Crystal & Space group & Case & Functional & Remark & Result & observed \\
\hline
BiSCl & R-3m, No. 166 & - & DFT-r2SCAN & - & electronic part of the relative permittivity at the r²SCAN level 7.20 & - \\
ZnBe₂O₃(110) surface & Cmc2₁, No. 36 & - & DFT-r2SCAN & - & surface formation energy 1.08 J/m^2 & - \\
YAlO₃ & R-3c, No. 167 & - & DFT-r2SCAN & - & calculated band-gap energy 5.67 eV & - \\
Pd₃HgH & Pm-3m, No. 221 & - & r²SCAN+rVV10 & - & mass per unit volume 13.14 g/cm^3; energy above the lowest-energy combination of other phases -45 meV atom⁻¹; cohesive energy 3.50 eV atom⁻¹; density of states at the Fermi level 0.60 per eV per atom & - \\
rock-salt CaO & Fm-3m & - & DFT-r2SCAN & - & mass per unit volume 3.38 g/cm^3; cohesive energy 5.68 eV atom⁻¹ & density = 3.4 g/cm³ (cubic, 293 K), cohesive energy = 5.5 eV per atom (from formation heats) \\
LuOI & P4/nmm, No. 129 & - & r²SCAN+rVV10 & - & ΔHf -2.95 eV atom⁻¹ & - \\
ZrCl₂F₂ & I4/mmm, No. 139 & - & r²SCAN+rVV10 & - & calculated band-gap energy 3.10 eV & - \\
IrB & P6₃/mmc, No. 194 & - & DFT-PBE & - & net magnetic moment μ 0.00 μB per atom & - \\
RhTaO4 & I41md & - & r²SCAN+rVV10 & - & ΔHf -2.23 eV atom⁻¹ & - \\
zinc-blende HgSe & F-43m, No. 216 & - & DFT-r2SCAN & - & net magnetic moment μ 0.00 μB per atom & - \\
Sn in Ge(001) at +0.3% strain under Te at Δμ = −0.42 eV & - & - & DFT-r2SCAN & - & E_surf 0.573 J/m^2; distance to the nearest phase boundary 0.48 eV; ΔE (segregation) -0.332 eV & - \\
ScCl & R-3m, No. 166 & - & r²SCAN+rVV10 & - & mass per unit volume 2.91 g/cm^3; energy above the lowest-energy combination of other phases -5 meV atom⁻¹; cohesive energy 4.50 eV atom⁻¹; density of states at the Fermi level 0.59 per eV per atom & - \\
1T-NiTe2 & P-3m1 & (0001) surface, no spin & r²SCAN+rVV10 & - & vacuum work function 4.71 eV & work function = 4.5 eV (single crystal, (0001) face, 300 K, low-energy cutoff in two-photon photoemission) \\
MoRhP & Pnma & - & DFT-r2SCAN & - & ΔHf -0.64 eV atom⁻¹ & - \\
Ba2Pt & R-3m & (0001) surface & r²SCAN+rVV10 & - & surface formation energy 0.27 J/m^2 & - \\
LiBC₃ & Pmm2, No. 25 & - & r²SCAN+rVV10 & - & net magnetic moment μ 0.00 μB per atom & - \\
RhGeP & Pmn2₁, No. 31 & - & DFT-r2SCAN & - & mass per unit volume 7.25 g/cm^3; energy above the lowest-energy combination of other phases 55 meV atom⁻¹; cohesive energy 4.74 eV atom⁻¹; density of states at the Fermi level 0.20 per eV per atom & - \\
BaPtP & P2₁/c, No. 14 & - & DFT-r2SCAN & - & V/N 25.2 A^3/atom & - \\
Ce₂Cu₂In & P4/mbm, No. 127 & - & DFT-r2SCAN & the magnetic order is undecided & net magnetic moment μ 0.00 μB per atom & - \\
MgPt₈Ag & C2/m, No. 12 & - & DFT-PBE & - & V/N 15.7 A^3/atom & - \\
BaCuSi & P2₁3, No. 198 & - & DFT-r2SCAN & - & ΔHf -0.35 eV atom⁻¹ & - \\
ZnSc₂Ga₂O₇ & P6₃mc, No. 186 & - & DFT-r2SCAN & - & V/N 11.2 A^3/atom & - \\
Sn2TeO7 & P21212 & - & r²SCAN+rVV10 & - & ΔHf -1.54 eV atom⁻¹ & - \\
rock-salt ThN & Fm-3m & - & r²SCAN+rVV10 & - & mass per unit volume 11.93 g/cm^3; cohesive energy 7.42 eV atom⁻¹; density of states at the Fermi level 0.503 per eV per atom & density = 11.9 g/cm³, cohesive energy = 1426 kJ/mol (heats of formation) \\
Th₂Si₃Te(010) surface & Ama2, No. 40 & - & r²SCAN+rVV10 & - & surface formation energy 0.33 J/m^2 & - \\
Ge grown at 425 °C and doped with Ga to 10^15.2 cm⁻³ & - & - & VASP (PBEsol with hybrid band edges) & - & log10 of the free hole concentration p in cm⁻³ 15.20; acceptor level EA 0.00817 eV; log₁₀(solubility/cm⁻³) 20.16; supersaturation expressed as a chemical potential difference -1.15 eV & - \\
BaMgPF & P4/nmm & ion: Mg, by: vacancy & the learned potential PET-MAD (on structures that it relaxed and DFT didn't) & - & magnesium vacancy migration energy Em (machine-learning interatomic potential) 0.75 eV & - \\
BaPa₂Ir₃ & Cmcm, No. 63 & - & DFT-r2SCAN & - & mass per unit volume 12.47 g/cm^3; cohesive energy 6.78 eV atom⁻¹; density of states at the Fermi level 0.711 per eV per atom & - \\
LiZr₂Os₃Si₃(131) surface & Amm2, No. 38 & - & PET-MAD & - & non-dissociative N₂ adsorption energy for structures optimised and evaluated with a machine-learning interatomic potential -1.23 eV & - \\
Y2Zr4C3N3 & P-3m1 & - & DFT-r2SCAN & - & V/N 13.4 A^3/atom & - \\
Ca₂SbBr & I4₁/amd, No. 141 & - & DFT-r2SCAN & - & V/N 31.5 A^3/atom & - \\
PbThF₆ & P-6m2, No. 187 & - & DFT-HSE06 & - & calculated band-gap energy 5.91 eV & - \\